Computed values

- CuAlSiSe4 (I-4), +3% biaxial strain in the (001) plane, other dimensions held: DFT (LDA) energy relative to the unstrained structure 13.38 meV atom⁻¹, average in-plane stress (tensile positive) 2.993 GPa
- Pb2GaSbO6 (#123): r2SCAN+rVV10 calculated minimum direct band gap 1.518 eV
- Ba2La2MnO6 (I4/mmm), -1.5% uniaxial strain along [110]: PW91 magnetic moment per atom 0.4 μ_B/atom
- NiFe (#99), -0.5% biaxial strain in the (001) plane: EAM (force field) cell volume per atom 10 Å³/atom [experiment: unstrained NiFe (P4/mmm): volume 11.49 Å³/atom (diffraction)]
- layered hexagonal scandium nitride: RPBE calculated minimum direct band gap 1.185 eV [experiment: ScN (rock-salt, Fm-3m): smallest direct gap 2.1 eV]
- Ga3AlO6 (Cm), -2.4% biaxial strain in the (100) plane: DFT-PBE cell volume per atom 11 Å³/atom
- HfTiBN (#160), +1% biaxial strain in the (0001) plane: LAK average DOS within approximately ±0.2 eV of the Fermi level 0.205 states/eV per atom, average Fermi velocity 4.752 10⁵ m/s
- ordered Hf0.5Ti0.5O2 (#47), +2% biaxial strain in the (001) plane: PET-MAD-S 1.6 (machine-learned potential) energy relative to the unstrained structure 16.25 meV atom⁻¹, average in-plane stress (tensile positive) 10.90 GPa
- B2NP (#156): PET-OMat-S (machine-learned potential) cell volume per atom 9 Å³/atom
- Ba2LiScO4 (#123): DFT-PBEsol lattice parameter along the a axis 4.109 Å, c-axis length 8.001 Å, density 4.801 g cm⁻³, average nearest-neighbour interatomic distance 2.120 Å, min. O–1NN distance 1.771 Å, maximum distance from O to its first-shell neighbors 2.054 Å
- Ga5AlP3As3 (#25): DFT-PBEsol bulk modulus B 77 GPa
- HgAl2S4 (#82), at 2 GPa: HSE06@PBE calculated minimum direct band gap 3.353 eV
- ordered In0.5Ga0.5S0.5Se0.5 (#160): HSE06@PBE calculated band gap 1.6 eV
- Cu3N (Pm-3m), -3.6% uniaxial strain along [001], other dimensions held: hybrid DFT (HSE06) calculated band gap 0.7 eV [experiment: unstrained Cu3N (Pm-3m): band gap 1.75 eV]
- MgFeO2 (#47), +0.5% biaxial strain in the (001) plane: DFT (LDA) maximum site-projected spin moment 3.263 μ_B, energy relative to the unstrained structure 0.374 meV atom⁻¹, average in-plane stress (tensile positive) 1.726 GPa
- gallium antimonide-I: DFT (LDA) calculated Vickers hardness (empirical relation) 5.039 GPa, longitudinal wave velocity of the polycrystalline aggregate 4.186 km s⁻¹, polycrystalline shear wave velocity 2.414 km s⁻¹, Debye temperature (elastic) 263.5 K [experiment: Knoop hardness 4.4 GPa, longitudinal speed of sound 4.26 km/s (298 K), transverse speed of sound 2.52 km/s, Debye temperature 269 K (from the low-temperature elastic constants, on a single crystal)]